Calculations on an ultrathin sheet of neptunium(III) iodide with HISS yield a calculated electronic band gap of 2.8 eV.
Calculations on ZnCdSSe (R3m) with v2-sregTM yield a calculated electronic band gap of 1.1 eV. In the lab, Cd0.5Zn0.5S0.5Se0.5 (wurtzite, P63mc) shows a band gap of 2.43 eV (film, 300 K, optical transmission).
With LDA, we obtain for Au2NaRb3As2 (Pm) a calculated electronic band gap of 0.7 eV.
With r2SCAN, we obtain for SnGa2MgN4 (Pmm2) a calculated electronic band gap of 0.9 eV.